Calculated properties

crystal & space group & measured & method & result \\
\hline
GeO$_2$ & Ama2 & GeO2 (rutile, P42/mnm): band gap = 4.68 eV (10 K, optical absorption) & rMGGAC & calculated bandgap 4.92 eV \\
KCuTe & P$\bar{6}$m2 & - & PET-OMat-S (machine-learned potential) & E$_f$ -0.58 eV per atom \\
Rb4AuBr3 & Cmmm & - & r2SCAN & static ε$_r$ 5.1 \\
LaAuO3 & R-3c & - & PBEsol & E$_f$ -1.67 eV per atom \\
CaLaZnSbO6 & Cm & - & HSE06 & E$_f$ -2.42 eV per atom \\
Zr2ReRh & P4/mmm & - & PBEsol & bulk modulus 196 GPa \\
ScZr4Al & Cmmm & - & HSE06 & calculated bandgap 0.00 eV \\
MgAuGa & F-43m & - & LDA & DOS within ~0.2 eV of E$_F$ 0.378 states/eV per atom; ⟨v$_F$⟩ 10.43 10⁵ m/s \\